## ordered Ga0.75Al0.25N in No. 6, at a pressure of 20 GPa
GFN1-xTB (tight binding) results
volume: 11.1 A^3/atom

## Y3Al2 in No. 136, uniaxially strained by +1.2% along [001]
LDA results
volume: 24.3 A^3/atom

## AuAsF4 in No. 65
r2SCAN+D3(BJ) results
volume: 16.0 A^3/atom

## ordered AlP0.5As0.5 in No. 160
PBEsol results
volume: 21.7 A^3/atom

## ordered In0.25Ga0.75Te in No. 156
LDA results
volume: 29.9 A^3/atom

## TaMoC2 in No. 123, uniaxially strained by +1% along [110]
r2SCAN+D3(BJ) results
volume: 10.7 A^3/atom

## GeHf2N4 in P21/m
PBE results
volume: 14.8 A^3/atom

## Co5Pd2 in C2/m, -1.5% biaxial strain in the (100) plane
EAM (force field) results
volume: 12.2 A^3/atom

## CdZn2SeTe2 in P3m1
Stillinger-Weber (force field) results
volume: 28.0 A^3/atom

## FeIrP in No. 38, (001) in-plane biaxial strain of -3%
PET-OMat-S (machine-learned potential) results
volume: 12.6 A^3/atom

## rocksalt YN
r2SCAN results
volume: 14.7 A^3/atom
measured: volume = 14.65 Å³/atom (diffraction)

## Si2GeSn in R3m, +1.6% uniaxial strain along [1-100]
r2SCAN results
volume: 24.5 A^3/atom